Calculated properties

AsS in Fm-3m, #225 by DFT (PBEsol) → volume 19 Å³/atom [experiment: AsS (P21/c): volume 25.00 Å³/atom (293 K, diffraction)]
SnPb5Si2 in P3m1 by DFT (PBE) → volume 36 Å³/atom
MgCd2Zn3O6 in C222 by PET-MAD-S 1.6 (machine-learned potential) → volume 13 Å³/atom
ruthenium iridium oxide (RuIrO4) in Cmmm, #65 by r2SCAN meta-GGA → volume 11 Å³/atom
FeZn3Ni3Ge in P4mm by DFT (PBEsol) → volume 12 Å³/atom
hafnium carbide (Hf8C5) in R-3m, #166 by PET-MAD-S 1.6 (machine-learned potential) → volume 15 Å³/atom
ordered Hf0.4Ti0.6N in R-3m, #166, biaxial ε∥ = +2%, (0001) plane by PET-MAD-S 1.6 (machine-learned potential) → volume 11 Å³/atom
brannerite-type V2ZnO6, biaxial ε∥ = -2.4%, (001) plane by DFT (PBEsol) → volume 11 Å³/atom [experiment: unstrained V2ZnO6 (C2): volume 11.07 Å³/atom (diffraction)]
WSSe in Cm, +0.8% biaxial strain in the (100) plane by GFN1-xTB (tight binding) → volume 18 Å³/atom
indium sulfide (In2S3) in R-3m, #166, biaxial ε∥ = -1.5%, (0001) plane by DFT-LDA → volume 21 Å³/atom [experiment: unstrained In2S3 (R-3c): volume 21.83 Å³/atom (diffraction)]
AgAlSeS in I212121, -2% biaxial strain in the (001) plane by DFT (PBEsol) → volume 22 Å³/atom
ordered ZnS0.8Se0.2 in Immm, #71 by DFT-LDA → volume 16 Å³/atom
inverse perovskite InSc3C by PET-OMat-S (machine-learned potential) → volume 19 Å³/atom
TiNbSnSrO6 in F-43m, #216, biaxial ε∥ = -0.75%, (001) plane by PET-OMAD-S (machine-learned potential) → volume 12 Å³/atom
PbGeSi14 in P-42m, #111, uniaxially strained by -0.8% along [001] by GFN1-xTB (tight binding) → volume 23 Å³/atom
Cr in Im-3m, #229 by DFT (PBEsol) → volume 11 Å³/atom [experiment: volume 11.99 Å³/atom (diffraction)]
ordered CdS0.6Se0.2Te0.2 in Imm2, #44 by PET-OMat-S+D3(BJ) (machine-learned potential) → volume 28 Å³/atom
beta-Li2SO4 in P21/c by MACE-MPA-0 (machine-learned potential) → volume 12 Å³/atom [experiment: volume 11.70 Å³/atom (diffraction)]
rhombohedral Sb in R-3m, #166 by SCAN → volume 30 Å³/atom [experiment: volume 30.21 Å³/atom (299 K, diffraction)]
GeC5 in P3m1, #156, biaxial ε∥ = +1.2%, (0001) plane by r2SCAN meta-GGA → volume 8 Å³/atom
potassium molybdenum fluoride (K3MoF6) in Fm-3m, #225 by DFT (PBE) → volume 19 Å³/atom
SiAl2 in I4/mmm, #139 by PET-OMAD-S (machine-learned potential) → volume 15 Å³/atom
BaSrRu2O6 in P4/mmm by DFT (PBEsol) → volume 12 Å³/atom
Tl2CdGeTe4 in I-42m, +2% uniaxial strain along [001] by r2SCAN meta-GGA → volume 33 Å³/atom [experiment: unstrained Tl2CdGeTe4 (I-42m): volume 31.08 Å³/atom (175 K, diffraction)]